Simulation summary

At the r²SCAN level, ScZrN2 (I41/amd, tetragonal) (spin-orbit: if heavy) shows a minimum over directions of the phonon-limited resistivity ρ at 300 K (r2SCAN, with SOC correction if any) of 11.81 μΩ-cm, a maximum-to-minimum directional resistivity ratio from r2SCAN with any spin-orbit coupling correction of 1.39, a ρ_ph(77 K) from Ziman's formula (r2SCAN, with any SOC correction) of 0.67 μΩ-cm, a phonon-limited TCR at 300 K of 0.483 % per K, a r2SCAN Drude scattering time τ of electrons at 300 K, including any SOC correction of 9.6 fs and a Drude plasma energy at the r2SCAN level, with any correction for the spin-orbit interaction of 6.26 eV.
At the LDA level, MnB4 (manganese tetraboride) (P21/c, monoclinic) shows a compression modulus of 303 GPa. Experiment gives it a bulk modulus of 254 GPa (monoclinic, Peierls-distorted, synchrotron powder X-ray diffraction in diamond anvil cell).